{"compound": "tetragonal lithium amide", "method": "r2SCAN", "bulk modulus B [GPa]": 29}
{"compound": "tantalum tungsten rhenium sulfide Ta₈W₃Re₅S₂", "space_group": "P4mm", "method": "r2SCAN+rVV10", "V/N [A^3/atom]": 16.4}
{"compound": "cesium thallium tungsten oxide CsTlWO₄", "space_group": "Pnma", "method": "HSEsol", "calculated band gap E_g [eV]": 5.02}
{"compound": "lithium mercury oxide Li₂HgO₂", "space_group": "Amm2", "method": "r2SCAN", "density [g/cm3]": 6.20, "formation energy with respect to competing phases [meV per atom]": 56, "E_coh [eV/atom]": 3.28}
{"compound": "Si (silicon)", "space_group": "C2/c", "system": "non-spin-polarized", "method": "PBE", "heat of formation [eV/atom]": 0.26}
{"compound": "TlBr (thallium bromide)", "space_group": "I4₁md", "measured": "TlBr (Pm-3m): formation enthalpy = -173.2 kJ/mol (298.15 K)", "method": "vdW-DF-cx", "heat of formation [eV/atom]": -0.78}
{"compound": "Ca₂VO₃I", "space_group": "P2₁/m", "method": "r2SCAN", "heat of formation [eV/atom]": -2.69}
{"compound": "MoOF₃ (molybdenum oxytrifluoride)", "space_group": "P4₂/mnm", "method": "r2SCAN+rVV10", "heat of formation [eV/atom]": -2.51}
{"compound": "sodium nickel manganese oxide Na₃Ni₃MnO₈", "space_group": "C2/m", "method": "r2SCAN+U", "heat of formation [eV/atom]": -1.49}
{"compound": "cubic perovskite gadolinium aluminate", "measured": "GdAlO3 (Pnma): volume = 10.38 Å³/atom (295 K, diffraction)", "method": "r2SCAN", "V/N [A^3/atom]": 10.2}
{"compound": "LiAcTeF₂", "space_group": "R3̄m", "method": "HSE06", "calculated smallest valence-to-conduction band separation at the same k-point [eV]": 3.55, "density [g/cm3]": 6.53, "formation energy with respect to competing phases [meV per atom]": 32}
{"compound": "Li₂ZnCl₄ (lithium tetrachlorozincate)", "space_group": "I4̄2m", "method": "DD-r2SCANH with spin-orbit coupling", "DD-r²SCANH E_g(min. direct) − E_g(fundamental) [eV]": 0.00}
{"compound": "NaBS₂O₈", "space_group": "P222", "method": "r2SCAN", "density [g/cm3]": 2.62, "formation energy with respect to competing phases [meV per atom]": 78, "E_coh [eV/atom]": 4.68}
{"compound": "Sr2HgS3", "space_group": "C2", "method": "r2SCAN", "heat of formation [eV/atom]": -1.71}
{"compound": "SrCo2ThO6", "space_group": "P1", "method": "r2SCAN", "heat of formation [eV/atom]": -2.47}
{"compound": "manganese ruthenium fluoride MnRuF₆", "space_group": "R3̄", "method": "r2SCAN+U", "remark": "the magnetic order is undecided", "max. atomic moment [Bohr magnetons]": 4.18, "μ_0M_s [T]": 0.33}